At the SevenNet-0 (machine-learned potential) level, Ge3Si2Sn (space group Imm2, No. 44) (under uniaxial strain of +1% in the [001] direction) (remark: without LO-TO splitting) shows a highest zone-center phonon of 335 cm⁻¹.

According to PET-OMat-S (machine-learned potential), an isolated sheet of GeSe (remark: without LO-TO splitting) has a highest zone-center phonon of 232 cm⁻¹.

At the SevenNet-0 (machine-learned potential) level, Mg3O8Si2Zn (space group R-3m, No. 166) (remark: without LO-TO splitting) shows a highest zone-center phonon of 804 cm⁻¹.

According to PBEsol, CdHgSb (space group F-43m, No. 216) (remark: without LO-TO splitting) has a highest zone-center phonon of 97 cm⁻¹.

According to PBEsol, marcasite-type As2Ru (under uniaxial strain of +1.5% in the [010] direction) (remark: without LO-TO splitting) has a highest zone-center phonon of 299 cm⁻¹.

According to PET-MAD-S 1.6+D3(BJ) (machine-learned potential), O3SnZn (space group R3m, No. 160) ((0001) biaxial strain, ε = -1.2%) (remark: without LO-TO splitting) has a highest zone-center phonon of 601 cm⁻¹.

According to SevenNet-l3i5 (machine-learned potential), Cr3Fe3Sn2 (space group Amm2, No. 38) (remark: without LO-TO splitting) has a highest zone-center phonon of 280 cm⁻¹.

At the LDA level, ordered PbS0.5Se0.5 (space group P4/nmm, No. 129) (remark: without LO-TO splitting) shows a highest zone-center phonon of 190 cm⁻¹.

At the revPBE level, LiMg2Pt (space group Fm-3m) (remark: without LO-TO splitting) shows a highest zone-center phonon of 352 cm⁻¹.

At the PBEsol level, O6Pb2TiZr (space group P4mm, No. 99) (remark: without LO-TO splitting) shows a highest zone-center phonon of 764 cm⁻¹.

At the PBEsol level, ordered In0.5Al0.5N (space group I-42d, No. 122) (ε_biax = +3.6% in the (001) plane, all other strains zero) (remark: without LO-TO splitting) shows a highest zone-center phonon of 619 cm⁻¹.

According to PBEsol, CFe3Ga (space group Pm-3m, No. 221) (remark: without LO-TO splitting) has a highest zone-center phonon of 699 cm⁻¹.

At the LDA level, ordered InSb0.75P0.25 (space group P-43m, No. 215) (under uniaxial strain of +0.75% in the [110] direction) (remark: without LO-TO splitting) shows a highest zone-center phonon of 282 cm⁻¹.

At the LDA level, wurtzite AsGa ((0001) biaxial strain, ε = -2.4%) (remark: without LO-TO splitting) shows a highest zone-center phonon of 288 cm⁻¹. In experiments on AsGa (P63mc), the highest zone-centre phonon is 267 cm⁻¹ (nanostructure, Raman scattering at room temperature).

At the LDA level, CsCl-type SiCo (space group Pm-3m) (remark: without LO-TO splitting) shows a highest zone-center phonon of 282 cm⁻¹. Experimentally, SiCo (B20 cubic, P213) has a highest zone-centre phonon of 423.4 cm⁻¹ (single crystal, 40 K, inelastic neutron scattering).

At the PBE+D3(BJ)-ATM level, cubic AlN (space group F-43m, No. 216) (remark: without LO-TO splitting) shows a highest zone-center phonon of 653 cm⁻¹. In the lab, AlN (F-43m) shows a highest zone-centre phonon of 646 cm⁻¹ (film, infrared spectroscopic ellipsometry).

According to PET-OMat-S (machine-learned potential), CdZrBi2 (space group R-3m) (remark: without LO-TO splitting) has a highest zone-center phonon of 169 cm⁻¹.

According to PBE+D3, AlAsIn2N2 (space group P3m1, No. 156) (remark: without LO-TO splitting) has a highest zone-center phonon of 740 cm⁻¹.

At the PET-MAD-S 1.6+D3(BJ) (machine-learned potential) level, an isolated sheet of PtSe2 (remark: without LO-TO splitting) shows a highest zone-center phonon of 222 cm⁻¹.

At the MACE-MPA-0 (machine-learned potential) level, CsTe2O6 (space group Fd-3m) (remark: without LO-TO splitting) shows a highest zone-center phonon of 498 cm⁻¹.

At the PBE level, cubic ZrO2 (space group Fm-3m) (remark: without LO-TO splitting) shows a highest zone-center phonon of 550 cm⁻¹. In experiments on ZrO2 (monoclinic, P21/c), the highest zone-centre phonon is 753 cm⁻¹ (powder, Raman spectroscopy).

At the PBE level, GaYN2 (space group P3m1) (remark: without LO-TO splitting) shows a highest zone-center phonon of 606 cm⁻¹.

At the LDA level, ordered Si0.5Ge0.5 (space group R-3m, No. 166) ((10-10) biaxial strain, ε = +1%) (remark: without LO-TO splitting) shows a highest zone-center phonon of 482 cm⁻¹. Experiment gives Si0.5Ge0.5 (diamond-type random alloy, Fd-3m) a highest zone-centre phonon of 490 cm⁻¹ (film, 300 K, Raman scattering).

According to PBEsol, fluorite CdF2 (space group Fm-3m) (remark: without LO-TO splitting) has a highest zone-center phonon of 301 cm⁻¹. When it is measured, the highest zone-centre phonon is 315 cm⁻¹ (300 K, Raman scattering).